Calculated properties

formula	space group	system	method	remark	result	experiment
Mg2SnSiN4	I-4	-	LDA	-	CBM effective mass 0.26 m0	-
ordered In₀.₂₅Ga₀.₇₅Se₀.₂₅S₀.₇₅	P3m1, no. 156	[0001] axis strained uniaxially by -1%	PBEsol+D3(BJ)	-	energy relative to the unstrained structure 0.501 meV per atom; uniaxial normal stress (compression negative) -0.592 GPa	-
CsGaS₂-mC16	-	[010] axis strained uniaxially by +1%	GGA-PBE	-	lattice parameter a 7.693 angstrom; cell length b 12.52 angstrom; unit cell dimension c 6.002 angstrom; volumetric mass density 3.326 g/cm³; mean nearest-neighbour (NN) spacing 2.682 angstrom; smallest first-neighbour distance of sulfur 2.325 angstrom	CsGaS2 (monoclinic KFeS2 type, chains, C2/c): a = 7.388, b = 12.128, c = 5.899 Å (single crystal, 293 K, single-crystal XRD, on the paper's own axes)
wurtzite ZnS	P6₃mc, no. 186	-2.4% (0001) biaxial strain	GGA-PBEsol	-	volume per atom 19 A^3/atom	unstrained ZnS (P63mc): volume = 19.81 Å³/atom (diffraction)
Sc2InGa2N5	R-3m	-	GGA-PBEsol	-	volumetric mass density 6.379 g/cm³; mean nearest-neighbour (NN) spacing 2.194 angstrom; lattice parameter a 3.145 angstrom; unit cell dimension c 37.76 angstrom; mean Ga-site bond distance (CN = 6) 2.171 angstrom	-
ordered WSe₁.₂₅Te₀.₇₅	P3m1, no. 156	-	RPBE	doubtful: it includes the strain energy of another functional's geometry	enthalpy of formation -0.2 eV per atom	-
MnSe	I-4m2, no. 119	keeping the MnS lattice	SCAN	-	largest atomic spin magnetic moment 4.113 μ_B	-
NbMo₇N₈	P3m1, no. 156	[0001] axis strained uniaxially by -1%	SevenNet-l3i5 (machine-learned potential)	-	volume per atom 10 A^3/atom	-
HfSSe	-	atomically thin sheet	WC	doubtful	ionisation energy 5.6 eV	-
Zn₂As₂O₇	C2/m, no. 12	-2.4% (010) biaxial strain	MACE-MPA-0 (machine-learned potential)	-	energy relative to the unstrained structure 6.611 meV per atom; avg. in-plane stress (+ = tension) -3.468 GPa	-
rhombohedral KNbO₃	-	under 2 GPa	RPBE	-	theoretical lowest direct band-gap energy E_dir 2.982 eV	-
CoNiC2O6	R-3	+0.8% biaxial strain in the (10-10) plane	PET-OMat-S (machine-learned potential)	-	volume per atom 10 A^3/atom	-
NaBiS2	P4/mmm	at 3 GPa	PW91	-	volume per atom 22 A^3/atom	-
FeNiN	P4/mmm, no. 123	+1.5% (001) biaxial strain	r²SCAN	-	electronic density of states near the Fermi level (within about 0.2 eV) 0.609 states/eV per atom; ⟨v_F⟩ 2.968 10⁵ m/s; spin polarization P close to the Fermi level -14.91 %; largest atomic spin magnetic moment 2.927 μ_B	-
Au₂PdNiSi₄	Pm, no. 6	-	GGA-PBEsol	-	volumetric mass density 9.335 g/cm³; mean nearest-neighbour (NN) spacing 2.394 angstrom; lattice parameter a 5.593 angstrom; cell length b 3.526 angstrom; unit cell dimension c 6.055 angstrom; β (conventional cell) 90.10 °	-
BiFeO3	R3c	-	GGA-PBEsol	not the ground state	lattice parameter a 5.460 angstrom; unit cell dimension c 13.37 angstrom; volumetric mass density 9.031 g/cm³; mean nearest-neighbour (NN) spacing 2.031 angstrom; smallest first-neighbour distance of bismuth 2.375 angstrom; d_max from Bi to its first coordination shell 2.432 angstrom	a = 5.581, c = 13.876 Å (rhombohedral perovskite, powder, calcined at 800 C, multiphase sample, XRD Rietveld), density = 8.4 g/cm³
RhPd₂	C2/m, no. 12	[100] axis strained uniaxially by -2.25%	GGA-PBE	-	volume per atom 15 A^3/atom	-
CsCl-type TaMo	-	-	GGA-PBEsol	-	electronic density of states near the Fermi level (within about 0.2 eV) 0.591 states/eV per atom; ⟨v_F⟩ 7.962 10⁵ m/s	-
Mn₃Fe₃GaGe	P4mm, no. 99	-	GGA-PBE	-	volume per atom 12 A^3/atom	-
B2 NiMn	Pm-3m, no. 221	under 4 GPa	GGA-PBEsol	-	volume per atom 12 A^3/atom	NiMn (Pm-3m) at ambient pressure: volume = 13.23 Å³/atom (diffraction)
Sr2NiF6	Cmce	-	r²SCAN	-	net spin moment 0.2 μB/atom	-
In4Te2SeS	P3m1	+1% uniaxial strain along [11-20]	PBE+D3(BJ)	-	volume per atom 31 A^3/atom	-
Re6Pb2MnO18	R-3m	-	PBE+U	-	largest atomic spin magnetic moment 4.750 μ_B	-
NiCuAl₂	P4/mmm, no. 123	-1% (001) biaxial strain	MACE-MPA-0 (machine-learned potential)	-	volume per atom 12 A^3/atom	-
tetradymite-type Sb₂SeTe₂	R-3m, no. 166	-	HSEsol	doubtful: the step to a band edge, which was taken from another method's bands, may not hold here	theoretical energy gap 0.0 eV	band gap = 0.34 eV (296 K, optical transmission)
ordered W₀.₂₅Mo₀.₇₅Te₂	Pmm2, no. 25	[001] axis strained uniaxially by +2%	rev-vdW-DF2	-	lattice parameter a 3.520 angstrom; cell length b 14.01 angstrom; unit cell dimension c 6.246 angstrom; volumetric mass density 8.042 g/cm³; mean nearest-neighbour (NN) spacing 2.733 angstrom; smallest first-neighbour distance of tellurium 2.732 angstrom	-
TaTe₂	R-3m, no. 166	-	r2SCAN+rVV10	-	electronic density of states near the Fermi level (within about 0.2 eV) 0.612 states/eV per atom; ⟨v_F⟩ 4.899 10⁵ m/s	-
MnP-type NiSi	-	-	GGA-PBE	-	volume per atom 12 A^3/atom	volume = 12.09 Å³/atom (diffraction)
PbCaTiZrO₆	F-43m, no. 216	-	MACE-MPA-0 (machine-learned potential)	-	enthalpy of formation -2.9 eV per atom	-
CaZnCl₄	-	atomically thin sheet	HSEsol	-	theoretical lowest direct band-gap energy E_dir 5.840 eV	-
PbSe	-	atomically thin sheet	GGA-PBEsol	-	ionisation energy 4.4 eV	-
La₃RuAl₂O₉	P4/mmm, no. 123	-	GGA-PBE	doubtful	net spin moment 0.0 μB/atom	-